Computed values

Calculations on InPtAgGa [F-43m] with optB88-vdW (remark: doubtful) yield a density of states within about 0.2 eV of the Fermi level of 0.233 states/eV per atom.
Measurements on unstrained Ge (4-layer polytype, P63/mmc) find a highest zone-centre phonon of 299 cm⁻¹ (powder, Raman). With r2SCAN, we obtain for lonsdaleite Ge (-1.5% uniaxial strain along [11-20]) (remark: without LO-TO splitting) a highest zone-center phonon of 304 cm-1.